First-principles data

We ran r2SCAN on WC (Fm-3m) and found that its volume per atom is 10.4 Å3/atom. In experiments on WC (P-6m2), the volume is 10.32 Å³/atom (diffraction).
When the (010) facet of monoclinic Cs3(SH)S (P2_1/c) is calculated with r2SCAN+rVV10, the surface energy σ is 0.23 J m-2.
When the (12-1) facet of monoclinic AgCuIn2Te2Se2 (C2) is calculated with r2SCAN+rVV10, the surface energy σ is 0.48 J m-2.
We ran HSE06 on Ba2WO5 (Pnma) and found that its volume per atom is 15.4 Å3/atom.